Computed values

According to DFT-PBEsol, Cs4RhCuC4 (P-3m1) has a volumetric mass density of 4.495 g/cm3, an average nearest-neighbor distance ⟨d$_{NN}$⟩ of 2.204 Å, a unit cell dimension a of 5.605 Å, a length of lattice vector c of 10.13 Å and an average Cu-site bond length (2 nearest neighbors) of 1.821 Å. According to DFT-PBE, PbGe$_{2}$Te$_{3}$ (#164) (+1% biaxial strain in the (0001) plane) has a unit cell dimension a of 4.397 Å, a length of lattice vector c of 10.74 Å, a volumetric mass density of 6.789 g/cm3, an average nearest-neighbor distance ⟨d$_{NN}$⟩ of 3.069 Å, a shortest Ge–neighbor distance in the first coordination shell of 3.029 Å and a longest center-to-vertex distance in the Ge coordination polyhedron of 3.039 Å. At the DFT (LDA) level, TaCu$_{2}$Al (#99) shows an average DOS within approximately ±0.2 eV of the Fermi level of 0.372 states/eV per atom and a mean Fermi speed of 5.695 10⁵ m/s. According to DFT-PBE, TaW3 (Ama2) (+2.25% uniaxial strain along [001]) has a calculated bandgap of 0.00 eV. According to HSE06@PBE, LaYAl$_{2}$O$_{6}$ (#123) (at 4.5 GPa) has a calculated smallest valence-to-conduction band gap at the same k-point of 5.368 eV. According to MACE-MPA-0 (machine-learned potential), Ti2TaCo6Al3 (Pmm2) (+1% biaxial strain in the (001) plane) has an average volume per atom of 12.9 A^3/atom. According to rev-vdW-DF2, Sn$_{2}$SeTe (#38) (+1.5% biaxial strain in the (001) plane) has a longest center-to-vertex distance in the Te coordination polyhedron of 3.173 Å and a lattice strain Δd/d$_{0}$ of the (001) planes of -0.209 %. At the DFT-PBE level, ZrTa$_{2}$Nb$_{2}$N$_{5}$ (#139) (remark: doubtful: it includes the strain energy of another functional's geometry) shows a formation energy per atom of -1.30 eV/atom. According to DFT (LDA), NiAs-type chromium monoantimonide (-1% uniaxial strain along [11-20]) has a net spin moment of 1.39 μ_B/atom. According to DFT-PBEsol, B8N7P (Pm) (-1.6% uniaxial strain along [010]) has an average volume per atom of 6.5 A^3/atom. At the PBE+D3(BJ) level, GaB$_{5}$N$_{3}$P$_{3}$ (#38) shows a longest center-to-vertex distance in the P coordination polyhedron of 1.987 Å. According to DFT-PBEsol, a two-dimensional structure of MgFeClBr$_{3}$ (+4% uniaxial strain in its plane, at right angles to a shortest lattice vector) has an average DOS within approximately ±0.2 eV of the Fermi level of 0.655 states/eV per atom, a DOS spin polarization near E$_{F}$ of -100 %, a maximum atom-resolved spin moment of 3.462 μ_B, an E$_{strain}$ of 6.274 meV atom⁻¹ and a 2D uniaxial stress σ (positive in tension) of 1.299 N/m. At the PW91 level, TiSi$_{2}$O$_{6}$ (#21) shows a calculated smallest valence-to-conduction band gap at the same k-point of 4.218 eV. According to DFT-PBE, Pt$_{2}$GeSi (#31) (+0.75% biaxial strain in the (010) plane) has a unit cell dimension a of 3.682 Å, a lattice parameter b of 5.750 Å, a length of lattice vector c of 6.128 Å, a volumetric mass density of 12.56 g/cm3, an average nearest-neighbor distance ⟨d$_{NN}$⟩ of 2.476 Å and a shortest Ge–neighbor distance in the first coordination shell of 2.517 Å. In experiments on unstrained BN (F-43m), the volume is 5.91 Å³/atom (diffraction). According to PET-OMAD-S (machine-learned potential), w-boron nitride (#186) (-0.75% biaxial strain in the (0001) plane) has an average volume per atom of 5.8 A^3/atom. According to DFT-PBEsol, a two-dimensional structure of HfNbSeSTe$_{2}$ (+4.8% uniaxial strain in its plane, at right angles to a shortest lattice vector, other dimensions held) has an E$_{strain}$ of 14.81 meV atom⁻¹ and a 2D uniaxial stress σ (positive in tension) of 2.607 N/m.